4H-zinc monosulfide, [1-100] axis strained uniaxially by -3%; Stillinger-Weber (force field); V/N 20 Å³/atom; vs experimental value: unstrained ZnS (4-layer polytype, P63mc): volume = 19.81 Å³/atom (diffraction)
BiZnPbH (space group P3m1); PBEsol (remark: without LO-TO splitting); highest phonon wavenumber at q = 0 (without LO–TO splitting) 1293 cm⁻¹
Pt<sub>3</sub>MoSe<sub>8</sub> (space group C2/m); BEEF-vdW (remark: doubtful: it includes the strain energy of another functional's geometry); formation energy -0.3 eV/atom
TiZn2Al5 (space group C2/m); MACE-MPA-0 (machine-learned potential) (remark: doubtful; without LO-TO splitting); highest phonon wavenumber at q = 0 (without LO–TO splitting) 316 cm⁻¹
CoRhCl6 (space group R-3); optPBE-vdW; density of electronic states g(E) within roughly 0.2 eV on either side of the Fermi level 0.914 states/eV per atom; spin polarization near the Fermi level -30.03 %; largest atomic spin magnetic moment 2.442 Bohr magnetons
SnCuZr (space group Pnma); PBEsol; V/N 18 Å³/atom
ZnPtCoTi (space group I-4m2); MACE-MPA-0 (machine-learned potential); formation energy -0.6 eV/atom
Pt7Ge (space group Fm-3m); GFN1-xTB (tight binding); c<sub>11</sub> 170.1 GPa; c<sub>12</sub> 152.6 GPa; c<sub>44</sub> -9.28 GPa
Mg<sub>2</sub>Sn<sub>2</sub>PbTe<sub>5</sub> (space group I4mm), [110] axis strained uniaxially by +1%; HSE06; lattice parameter a 4.461 angstrom; unit cell dimension c 30.85 angstrom; crystallographic density D<sub>x</sub> 6.120 g/cc; average nearest-neighbour interatomic distance 2.992 angstrom; shortest bond length from Pb to its first coordination sphere 3.139 angstrom; longest Pb–neighbour distance in the first coordination sphere 3.233 angstrom
AlPt<sub>2</sub>Mg (space group P4/mmm); MS0; V/N 15 Å³/atom
InCuAuHf (space group F-43m); SevenNet-0 (machine-learned potential) (remark: without LO-TO splitting); highest phonon wavenumber at q = 0 (without LO–TO splitting) 123 cm⁻¹
CuMgBa<sub>6</sub> (space group I4/mmm); r2SCAN; density of electronic states g(E) within roughly 0.2 eV on either side of the Fermi level 1.185 states/eV per atom; isotropic shear modulus μ (Hill approximation) 7.32 GPa; isotropic Young's modulus in the Voigt–Reuss–Hill (VRH) scheme 18.09 GPa; c<sub>11</sub> 19.83 GPa; c<sub>12</sub> 9.16 GPa; c<sub>13</sub> 6.24 GPa
BaSn2O5 (space group C2/m); r2SCAN; average electron effective mass 0.30 m_e
nickel digermanide (space group C2/m), [100] axis strained uniaxially by +3%; MVS; theoretical E<sub>gap</sub> 0.0 eV
CF4 (space group C2/c), at 2 GPa; rVV10; frequency of the lowest Γ-point optical mode (negative values denote imaginary frequencies) 60.95 cm⁻¹
Ni<sub>5</sub>Rh<sub>4</sub>Ru (space group P3m1), (0001)-plane biaxial strain: +0.75%; PBEsol; density of electronic states g(E) within roughly 0.2 eV on either side of the Fermi level 1.683 states/eV per atom; spin polarization near the Fermi level -34.32 %; largest atomic spin magnetic moment 0.786 Bohr magnetons; strain-induced change in total energy 1.979 meV atom⁻¹; mean in-plane stress σ<sub>∥</sub> (positive = tensile) 3.304 GPa
Au<sub>3</sub>Nb<sub>4</sub> (space group P6/mmm); HSE06; V/N 18 Å³/atom
ZrCu4Zn (space group F-43m); r2SCAN; bulk modulus 148 GPa
Hf<sub>2</sub>PbSrO<sub>6</sub> (space group Imm2), (100)-plane biaxial strain: -0.75%; HSE06; V/N 14 Å³/atom
ZnHg<sub>2</sub>Cd<sub>3</sub>Te<sub>6</sub> (space group P3m1); Stillinger-Weber (force field); V/N 33 Å³/atom
FeRb<sub>2</sub>Se<sub>2</sub> (space group Ibam); HSE06; largest atomic spin magnetic moment 3.556 Bohr magnetons
MgGeTeO6 (space group P312); PBEsol; bulk modulus 131 GPa
PdCo<sub>2</sub>Fe<sub>5</sub> (space group I-4m2), (001)-plane biaxial strain: +1%; PBEsol+DMFT; largest long-lived d-shell local moment in the paramagnetic state 2.322 Bohr magnetons; highest instantaneous on-site magnetic moment of the d electrons 2.632 Bohr magnetons
AgGaSe2 (space group R-3m); LDA; density of electronic states g(E) within roughly 0.2 eV on either side of the Fermi level 0.074 states/eV per atom; c<sub>11</sub> 81.89 GPa; c<sub>12</sub> 33.56 GPa; c<sub>13</sub> 38.08 GPa; c<sub>33</sub> 236.3 GPa; c<sub>44</sub> 0.45 GPa